At the r2SCAN+rVV10 level, NiGe (space group C2/m, monoclinic) (+1.5% biaxial strain in (001), no Poisson relaxation) shows a density of states within about 0.2 eV of the Fermi level of 0.381 states/eV per atom, an energy relative to the unstrained cell of 6.230 meV/atom and a mean in-plane stress, positive in tension of 4.986 GPa.

At the HSE06+D3 level, C2Cl4N3P (space group Cmcm, orthorhombic) (under an applied pressure of 2 GPa) shows a calculated band gap of 4.73 eV.

At the SevenNet-l3i5 (machine-learned potential) level, CuCdAlSe3 (space group Cm) shows a lowest optical phonon at the zone centre (negative if imaginary) of 46.72 cm⁻¹.

According to HSE06+D3(BJ), Mg4Te2I3Br (space group Cm, monoclinic) has a formation energy of -1.36 eV per atom.

At the SevenNet-0 (machine-learned potential) level, CaAuO2 (space group Cmmm, orthorhombic) shows a shear modulus (Hill average) of 31.70 GPa, a Young's modulus (Hill average) of 85.69 GPa, a Poisson's ratio (Hill average) of 0.352, a longitudinal speed of sound in a polycrystal of 4.243 km/s, a transverse speed of sound in a polycrystal of 2.029 km/s and an elastic Debye temperature of 278.6 K.

At the TASK level, CSe2 (space group P42/mnm) (at 1.5 GPa) (remark: doubtful) shows a hole mass (harmonic mean over directions) of 0.714 m_e.

According to MACE-MPA-0 (machine-learned potential), Ti3Ru3IrPt2Sn3 (space group Imm2, orthorhombic) (+2.25% [100] uniaxial strain) has a volume of 16.0 Å³ per atom.

At the HSE06+D3 level, C6H6N2O4S (space group Cc, monoclinic) (under an applied pressure of 1.5 GPa) shows a calculated band gap of 3.76 eV.

At the HSE06+D3(BJ) level, octafluoronaphthalene (C10F8) (+2.4% [010] uniaxial strain) shows a volume of 12.8 Å³ per atom. Measurements on unstrained C10F8 (P21/c) find a volume of 11.76 Å³/atom (100 K, diffraction).

According to PBEsol, YTaN2O (space group Pmc21, orthorhombic) (remark: without LO-TO splitting) has a highest zone-center phonon of 880 cm⁻¹.

At the HSE06 level, ordered SnSe0.25S0.75 (space group Pm, monoclinic) shows a calculated smallest direct gap of 0.931 eV. In experiments on SnSe0.25S0.75 (alloy, orthorhombic, Pnma), the smallest direct gap is 1.2 eV (film, UV-Vis transmission).

At the vdW-DF2 level, ScBiS3 (space group R3c, rhombohedral) ((0001) biaxial strain, ε = -2%) shows an electron effective mass of 0.71 electron masses.

According to HSE06+D3(BJ), C26H17F2NO4 (space group P-1) (at 6 GPa) (remark: doubtful: the cell isn't fully relaxed) has a calculated smallest direct gap of 3.531 eV.

At the r2SCAN level, Ag8CuSn3 (space group P3m1, trigonal) shows a formation energy of 0.17 eV per atom.

According to HSE06, ZrV4Se10 (space group P-3m1) (remark: doubtful: it includes the strain energy of another functional's geometry) has a formation energy of -0.97 eV per atom.

According to SOGGA, CoSnNi6 (space group P4/mmm, tetragonal) has a calculated band gap of 0.00 eV.

At the HSE06 level, AlSb (space group P63/mmc) shows a density of states within about 0.2 eV of the Fermi level of 0.300 states/eV per atom and a mean Fermi velocity of 8.433 10⁵ m/s.

According to PBEsol, ordered Hf0.25Ti0.75Si (space group Pmmm, orthorhombic) (-3% [100] uniaxial strain) has a volume of 14.8 Å³ per atom.

At the rev-vdW-DF2 level, SnTi2S2Se4 (space group P3m1) shows a formation energy of -0.93 eV per atom.

According to PBEsol, La2Al4Si4ON (space group P4/mmm, tetragonal) has a formation energy of -0.55 eV per atom.

According to HSE06, Sr3Ga3Ge2TaO14 (space group P321) (+3% biaxial strain in the (0001) plane) has a strain normal to the (0001) plane of -2.207 %.

At the HSE06 level, L12 PtCu3 (-1.5% [110] uniaxial strain) shows a calculated band gap of 0.00 eV. Experiment gives unstrained PtCu3 (ordered L1_2, Pm-3m) a band gap of 0 eV (metallic, no gap).

At the HSE06 level, cubic CaSiO3 perovskite (space group Pm-3m) (-0.75% biaxial strain in the (001) plane) shows a calculated smallest direct gap of 7.036 eV, a hole mass (harmonic mean over directions) of 0.873 m_e, an energy relative to the unstrained cell of 1.472 meV/atom and a mean in-plane stress, positive in tension of -3.204 GPa.

According to MS-PBEl, MgHg2SSe2 (space group P3m1) has a formation energy of -0.38 eV per atom.

According to HSE06, Rb2LaBiS4 (space group P2/m, monoclinic) (under an applied pressure of 1 GPa) has a volume of 29.0 Å³ per atom.

According to GLLB-SC, CaNaAuGeS4 (space group C2, monoclinic) (-4.5% biaxial strain in (010), no Poisson relaxation) has an electron effective mass of 0.56 electron masses.

At the vdW-DF2 level, V2Ir3Zn (space group P4/mmm, tetragonal) (under an applied pressure of 3 GPa) shows a volume of 14.9 Å³ per atom.

According to PBEsol+SOC, GdNiSi (space group I41md) has a density of states within about 0.2 eV of the Fermi level of 0.736 states/eV per atom, a largest spin moment on one atom of 6.777 μB and a largest orbital moment on one atom, in size of 0.041 μB.

According to optB88-vdW, La3Cu2Sn4 (space group C2/m, monoclinic) has a formation energy of -0.58 eV per atom.

According to HSE06+D3, C8H7BrS2 (space group P-1, triclinic) has a density of 1.800 g/cm³, a mean distance to the nearest neighbour of 1.266 Å, a lattice constant a of 7.499 Å, a lattice constant b of 7.745 Å, a lattice constant c of 8.314 Å and a mean distance from the S site to its first shell of neighbours of 1.513 Å.

At the MS1 level, Ir2P5O12 (space group C2/m, monoclinic) (remark: doubtful: the average over energy may be far from the value at the Fermi level itself, and can even change the other way) shows a density of states within about 0.4 eV of the Fermi level of 0.117 states/eV per atom.

According to PBEsol, ordered CoS0.5Se0.5 (space group I-42d, tetragonal) has a formation energy of -0.26 eV per atom.